Calculated properties

Li2NaSbBr6 (space group #148), fixed NaLi2AsBr6 cell; PBEsol; frequency of the lowest Γ-point optical mode (negative values denote imaginary frequencies): 56.63 cm^-1; ε∞ (isotropic average): 4.138; long-wavelength refractive index n∞ averaged over polarisation directions: 2.034; ne − no: -0.235
Pb2Mn (space group #140); r2SCAN (remark: not the ground state); calculated density: 10.41 g cm⁻³; average distance from each atom to its closest neighbor: 3.005 Å; length of lattice vector a: 7.140 Å; unit-cell parameter c: 5.875 Å; ⟨d⟩ from the Pb site to its 15 NNs: 3.498 Å
CdNbI4 (space group #12); r²SCAN+D3(BJ); mean atomic volume: 34 Å³ per atom
ZrIn2Ga (space group I4/mmm); SCAN+rVV10; average DOS within approximately ±0.2 eV of the Fermi level: 0.278 states/eV per atom; average electron speed at the Fermi level: 7.825 10⁵ m/s
PtTaS3Se (space group #156); HISS+SOC; average DOS within approximately ±0.2 eV of the Fermi level: 0.355 states/eV per atom
dicalcium nitride hydride (space group #164); rVV10; mean atomic volume: 16 Å³ per atom; vs measured: Ca2NH (Fd-3m): volume = 16.28 Å³/atom (293 K, diffraction)
HfTi2GeO8 (space group Cmmm); r2SCAN; mean atomic volume: 11 Å³ per atom
Pb2ZrNbO6 (space group R3m); HSE06; frequency of the lowest Γ-point optical mode (negative values denote imaginary frequencies): -37.86 cm^-1
Ru2LaSiAs (space group #107), (001) in-plane biaxial strain of +1%; WC; average DOS within approximately ±0.2 eV of the Fermi level: 0.442 states/eV per atom
Bi4Sc7Zr (space group #121), fixed ZrSc7Sb4 cell; PBEsol; frequency of the lowest Γ-point optical mode (negative values denote imaginary frequencies): 59.00 cm^-1
In4NSbPAs (space group #8), uniaxial strain ∥ [010]: +1.5%; HISS+SOC; mean atomic volume: 25 Å³ per atom
VNb2N3 (space group #38); PBEsol (remark: doubtful); bulk resistivity at room temperature: 33 μΩ-cm
VGe2 (space group I4/mmm), +3.6% shear strain between [001] and [110]; PBEsol (remark: without LO-TO splitting); top zone-centre optical mode: 254 cm^-1
CuPd4 (space group #139); WC (remark: doubtful); average DOS within approximately ±0.2 eV of the Fermi level: 1.761 states/eV per atom
WTi2Al (space group P42/mmc); r2SCAN; ΔHf: -0.2 eV/atom
HgCs2GeSe4 (space group #82); r2SCAN; effective mass of electrons: 0.40 m0
strontium monotelluride (space group #194), uniaxial strain ∥ [11-20]: -2.4%; GW (G₀W₀@r²SCAN); calculated minimum direct band gap: 3.355 eV; vs measured: unstrained SrTe (Fm-3m): smallest direct gap = 3.6 eV (optical spectroscopy)
ZnSrBaSi (space group #160); PBEsol; elastic constant C13: 6.98 GPa; elastic constant C33: 38.67 GPa; elastic constant C44: 5.50 GPa; Drude ħω_p (rms average over x, y and z): 1.559 eV; in-plane Drude plasma frequency: 1.480 eV; free-carrier plasma energy in the c direction: 1.707 eV
B2 AuY; PBEsol; mean atomic volume: 22 Å³ per atom; vs measured: volume = 22.54 Å³/atom (diffraction)
Ba2Mg2SeS3 (space group Pmm2); PBEsol; mean atomic volume: 25 Å³ per atom
PtTiS2Se2 (space group #156), uniaxial strain ∥ [1-100]: -2%; rVV10; mean atomic volume: 21 Å³ per atom
Ru2WSi (space group #123); LDA; average DOS within approximately ±0.2 eV of the Fermi level: 0.582 states/eV per atom; average electron speed at the Fermi level: 5.236 10⁵ m/s
orthorhombic ruthenium diboride, (100) in-plane biaxial strain of -1%; r2SCAN; average DOS within approximately ±0.2 eV of the Fermi level: 0.202 states/eV per atom; E_strain: 3.780 meV atom⁻¹; avg. in-plane stress (+ = tension): -6.756 GPa
SnSi2 (space group #141), (110) in-plane biaxial strain of +1.6%; r2SCAN; mean atomic volume: 25 Å³ per atom